DFT results

Formula	Space group	System	Theory	Result	measured
MnRuO3	R-3	-	DFT-HSE06	calculated least direct gap 1.18 eV; density 6.17 g/cm³	-
orthorhombic Al$_3$Mo	Immm, No. 71	-	DFT-r2SCAN	density 4.91 g/cm³; energy above competing phases 44 meV/atom; cohesive energy 4.41 eV/atom; states at Fermi level 0.33 per eV per atom	-
monoclinic PaCl$_3$F$_2$	C2/m, No. 12	-	r²SCAN+rVV10	density 3.93 g/cm³; energy above competing phases 40 meV/atom; cohesive energy 4.96 eV/atom	-
orthorhombic barium yttrium oxide (BaY$_2$O$_4$)	Cmcm, No. 63	-	DFT-r2SCAN	density 5.69 g/cm³; energy above competing phases 44 meV/atom; cohesive energy 6.63 eV/atom	-
tetragonal vanadium oxydifluoride (VOF$_2$)	P4/nmm, No. 129	-	r²SCAN+rVV10	largest atomic moment 0.72 μB; magnetisation 0.00 T; lead of parallel spins over the best other order -35 meV per magnetic atom	-
tetragonal InPt$_5$As	P4/mmm, No. 123	-	DFT-r2SCAN	bulk modulus 210 GPa	-
RhH2	Fm-3m	-	r²SCANh	density 8.69 g/cm³	-
orthorhombic USc2RhC4	Immm	-	DFT-r2SCAN	calculated band gap 0.00 eV	-
orthorhombic UCr$_2$SrO$_6$	Pmn2$_1$, No. 31	-	DFT-r2SCAN	largest atomic moment 2.32 μB; magnetisation 0.20 T; lead of parallel spins over the best other order -37 meV per magnetic atom	-
monoclinic Nb$_2$MgN$_4$	Cc, No. 9	compare: mixture	DFT (LDA)	calculated band gap in LDA 1.05 eV	-
tetragonal ZrSrN$_2$	I-42d, No. 122	-	DFT-HSE06	calculated band gap 3.19 eV	-
orthorhombic AgLaBaTe$_3$	Cmcm, No. 63	-	DFT-HSE06	calculated band gap 1.57 eV	-
tetragonal europium iron arsenide (EuFe$_2$As$_2$)	I4/mmm, No. 139	-	DFT-r2SCAN	volume 19.1 Å³ per atom	volume = 18.50 Å³/atom (diffraction)
monoclinic Mo$_3$O$_5$	C2/c, No. 15	-	r²SCAN+U	formation energy -1.91 eV per atom	-
Hg2CdSe2Cl2	I212121	-	DFT-PBE	formation energy -0.61 eV per atom	-
monoclinic Cu2Fe2TeSeS2	C2	-	DFT-PBEsol	formation energy -0.19 eV per atom	-
tetragonal ZnHgSiS$_4$	I-4, No. 82	-	DFT-HSE06	calculated band gap 2.96 eV	-
Pb2BrF3	Pmn21	-	optB86b-vdW	formation energy -2.02 eV per atom	-
trigonal PdTlNaF$_6$	P-31c, No. 163	-	DFT-r2SCAN	density 5.82 g/cm³; energy above competing phases 26 meV/atom; cohesive energy 3.42 eV/atom	-
MnFeCoNi5	Pmmm	-	DFT-r2SCAN	formation energy -0.14 eV per atom	-
tetragonal PdSr$_7$	I4/m, No. 87	-	DFT-r2SCAN	density 3.13 g/cm³; cohesive energy 2.21 eV/atom; states at Fermi level 0.78 per eV per atom	-
trigonal OsThBr	P-3m1, No. 164	-	r²SCAN+rVV10	formation energy -0.99 eV per atom	-
rhombohedral TlNa$_2$KBr$_4$	R-3m, No. 166	-	r²SCAN+rVV10	volume 30.3 Å³ per atom	-
rhombohedral Rh$_6$Nb$_2$B	R-3m, No. 166	-	DFT-r2SCAN	energy above competing phases 48 meV/atom; states at Fermi level 0.50 per eV per atom	-